formula & symmetry & case & method & remark & result & observed \\
\hline
S2 Zr1 & P$\bar{3}$m1 & using the TiS$_2$ cell parameters & vdW-DF-cx & - & computed E$_g$ 0.00 eV & unstrained S2 Zr1 (phase not stated): band gap = 1.68 eV (indirect) \\
ZrTi7N4 & Cm & +2% biaxial strain in the (001) plane, other dimensions held & PBEsol & - & density of electronic states g(E) within roughly 0.4 eV on either side of the Fermi level 0.545 states/eV per atom; elastic strain energy 14.26 meV/atom; average in-plane normal stress (+ tensile, − compressive) 9.013 GPa & - \\
Cu2 O4 Sn1 Zn1 & P$\bar{3}$m1 & -0.8% (0001) biaxial strain & PBE & doubtful: the smearing may have much effect on the result & density of electronic states g(E) within roughly 0.2 eV on either side of the Fermi level 0.574 states/eV per atom; maximum site-projected spin moment 0.001 μ_B & - \\
Cl6 Fe1 Sc1 & - & nanosheet, under an in-plane biaxial strain of -1% & PBEsol & doubtful & electron effective mass 2.89 m_0 & - \\
R8 Ge & R$\bar{3}$ & +2.4% equibiaxial strain in (0001), other strain components zero & GFN1-xTB (tight binding) & doubtful: the average over energy may be far from the value at the Fermi level itself, and can even change the other way & density of electronic states g(E) within roughly 0.2 eV on either side of the Fermi level 0.090 states/eV per atom & - \\
C1 Si5 Sn2 & Cmm2 & pressure: 2 GPa & PBEsol & - & volume per atom 19.8 Å^3/atom & - \\
Bi1 Fe1 O3 & R3c & ferromagnetic order & PBEsol & - & volume per atom 11.7 Å^3/atom & Bi1 Fe1 O3 (R3c): volume = 12.46 Å³/atom (298 K, diffraction) \\
Al2 B2 Ba1 O7 & R32 & -3% (0001) biaxial strain & HSE06@PBE & - & computed minimum direct band gap 6.410 eV & unstrained Al2 B2 Ba1 O7 (R32): optical gap = 6.19 eV \\
Ba1 Hf2 O6 Sr1 & P4/mmm & using the SrPbHf$_2$O$_6$ cell parameters & PBE & - & computed E$_g$ 3.81 eV & - \\
Sc2InGaN4 & Pmm2 & +1% biaxial strain in the (001) plane & PBE & - & longest Ga–neighbour distance in the first coordination sphere 2.300 Å; ε$_⊥$ (normal to the (001) plane) -0.519 % & - \\
P6 Pb1 Sn2 Zn3 & P$\bar{4}$m2 & - & PBE & - & volume per atom 23.7 Å^3/atom & - \\
ordered In$_{0.75}$Al$_{0.25}$P & Pmm2 & - & PBEsol & - & B$_0$ 71 GPa & - \\
Cd1 Mg2 Te4 Zn1 & Cm & - & PBE & - & formation energy per atom -0.66 eV/atom & - \\
Al1 As3 Ga2 & P3m1 & - & GW (G0W0@LDA) & - & computed minimum direct band gap 1.449 eV & - \\
Ca1 F2 Na2 O1 & P4/mmm & +1% equibiaxial strain in (001), other strain components zero & HSE06@PBE & - & computed E$_g$ 3.76 eV & - \\
Hf1 N1 Ti1 & Pm & - & r²SCAN & - & ⟨d$_{NN}$⟩ (Ti site, 3-fold coordination) 2.107 Å & - \\
O9 Pb3 Sn2 Ti1 & Pm & +0.8% (001) biaxial strain & AM05 & doubtful & hole eff. mass (directional harmonic avg.) 0.832 m_0 & - \\
cubic TiC & - & - & PET-MAD-S 1.6 (machine-learned potential) & - & B$_0$ 247 GPa & bulk modulus = 242 GPa (cubic, polycrystal, 293 K) \\
B1 Ga1 P4 Y2 & Pm & - & PBEsol & - & volume per atom 19.6 Å^3/atom & - \\
cubic perovskite CsPbCl$_3$ & - & - & LAK & - & computed E$_g$ 2.79 eV & - \\
Pt2 Sn1 Zn1 & F$\bar{4}$3m & - & PBEsol & - & unit-cell parameter a 6.389 Å; density ρ 14.63 g/cc; mean nearest-neighbour distance 2.766 Å; shortest Sn–neighbor distance in the first coordination shell 2.766 Å; longest Sn–neighbour distance in the first coordination sphere 2.766 Å & - \\
Al2 Ga1 N3 & P3m1 & - & GLLB-SC & doubtful & hole eff. mass (directional harmonic avg.) 0.670 m_0 & - \\
As3 Cd4 Cu1 & P$\bar{6}$m2 & pressure: 2 GPa & PBEsol & - & change in cell volume -3.635 % & - \\
B2 Co1 Ru1 & P2$_1$/m & using the FeCoB$_2$ cell parameters & PBE & - & density of electronic states g(E) within roughly 0.2 eV on either side of the Fermi level 0.714 states/eV per atom & - \\